DFT results

[DFT-PBEsol] Ca4ScGaAl2O10 (space group P21/c): cell volume per atom = 12.2 Å³/atom
[r²SCAN+rVV10] K2NaAlAs2 (space group Ibam): cell volume per atom = 26.6 Å³/atom
[HSEsol] MgHg3S4 (space group P-43m): cell volume per atom = 24.3 Å³/atom
[r²SCAN+U] rhombohedral LaCoO3: cell volume per atom = 11.2 Å³/atom [observed: LaCoO3 (Pm-3m): volume 11.15 Å³/atom (diffraction)]
[DFT (r2SCAN)] Ir (space group No. 194): cell volume per atom = 14.2 Å³/atom [observed: Ir (Fm-3m): volume 14.15 Å³/atom (diffraction)]
[DFT (r2SCAN)] MoB6O12 (space group No. 148): cell volume per atom = 10.6 Å³/atom
[DFT (r2SCAN)] Mg32TeSe25S6 (space group No. 156): cell volume per atom = 25.8 Å³/atom
[r²SCAN+rVV10] RbY10O10 (space group I4/mmm): cell volume per atom = 23.3 Å³/atom